Simulation summary

Within RS-DDH, Na3InI3Cl3 (space group P1) is found to have a calculated band gap of 3.71 eV.
Within OFR2, SrSbBiO6 (space group P312) (uniaxial strain ∥ [11-20]: +3%, transverse dimensions constant) is found to have a calculated band gap of 1.52 eV.
NaZnSeH (space group R-3m) ((11-20) in-plane biaxial strain of +0.75%) was studied in M06-SX, where its calculated band gap equals 3.66 eV.
Within HSE06, AgZnSO4F (space group C2/c) (using the NaZnSO4F cell parameters) is found to have a calculated band gap of 4.67 eV.
Within AM05, FeSi4 (space group Fmmm) is found to have a calculated band gap of 0.00 eV.
KFeF6 (space group R-3m) was studied in HSE06, where its calculated band gap equals 3.95 eV.
Within HSE06, Lu3GaC (space group Pm-3m) is found to have a calculated band gap of 0.00 eV.
AlB3N4 (space group P-4m2) ([110] axis strained uniaxially by +3%) was studied in GW (G₀W₀@HSE06), where its calculated band gap equals 5.01 eV.
Within PBEsol, TaV2Pd2 (space group Fmmm) (remark: doubtful: it relaxed to a cell whose proportions differ from the given one's by over 8%) is found to have a calculated band gap of 0.00 eV.
Ta2W2Mo (space group I4mm) ([100] axis strained uniaxially by +2%) was studied in HSE06, where its calculated band gap equals 0.00 eV.
Ga2AlSbAs2 (space group Cm) was studied in MS-PBEl, where its calculated band gap equals 0.82 eV.
Experiment gives FeCo (phase not stated) a band gap of 0 eV (metallic, no gap). FeCo (space group Amm2) was studied in AM05, where its calculated band gap equals 0.00 eV.
Within r2SCAN+SOC, Sn2GeSi2 (space group R-3m) (+0.8% biaxial strain in the (0001) plane) is found to have a calculated band gap of 0.00 eV.
In the lab, unstrained SiO2 (quartz, P3121) shows a band gap of 9.0 eV (approximate). Within r2SCAN, beta-cristobalite silica (space group I-42d) (ε_biax = +1.6% in the (001) plane, all other strains zero) is found to have a calculated band gap of 6.40 eV.
Within HSE06, NaAl2BiO6 (space group R3) is found to have a calculated band gap of 2.20 eV.
Within HSE06, Zn5HgO6 (space group C2/m) is found to have a calculated band gap of 1.12 eV.
BaCd2AgZn (space group I4mm) was studied in HSE06, where its calculated band gap equals 0.00 eV.
Hf3CO2 (space group I4/mmm) was studied in HSE06, where its calculated band gap equals 0.00 eV.
Pb4SnS3Se2 (space group Imm2) (-3% biaxial strain in the (100) plane, other dimensions held) was studied in rev-vdW-DF2, where its calculated band gap equals 0.00 eV.
LuSeO3F (space group P21/m) (using the InSeO3F cell parameters) was studied in mBEEF, where its calculated band gap equals 4.28 eV.
W3Al5 (space group Pmmm) (using the Nb3Al5 cell parameters) was studied in HSE03, where its calculated band gap equals 0.00 eV.
Pt2Cu3Ag3 (space group Fmmm) was studied in HSE12, where its calculated band gap equals 0.00 eV.
Within HSE06, YCo2SiAs (space group I4mm) is found to have a calculated band gap of 0.00 eV.
Within HISS, NaLiO (space group F-43m) is found to have a calculated band gap of 5.67 eV.
Within PBEsol, GeSi5 (space group P3m1) (pressurized to 1 GPa) is found to have a calculated band gap of 0.41 eV.
ZnAsS (space group Pmn21) was studied in PBEsol, where its calculated band gap equals 0.00 eV.
In the lab, Ni3Sn (P63/mmc) shows a band gap of 0 eV (a metal, no gap). Within HISS+SOC, Ni3Sn (space group I4/mmm) is found to have a calculated band gap of 0.00 eV.
InGa4N4Sb (space group Cm) was studied in r2SCAN, where its calculated band gap equals 0.00 eV.
Within SG4, ordered Cd0.75Zn0.25S (space group P-43m) (pressurized to 6 GPa) is found to have a calculated band gap of 1.46 eV.
ordered Mg0.5Zn0.5Te (space group Pmn21) was studied in HSE06, where its calculated band gap equals 2.65 eV.
MgHf2Pt2 (space group Immm) was studied in HSE06, where its calculated band gap equals 0.00 eV.
Experimentally, InP (F-43m) has a band gap of 1.34 eV (298 K). indium phosphide was studied in r2SCAN0, where its calculated band gap equals 2.27 eV.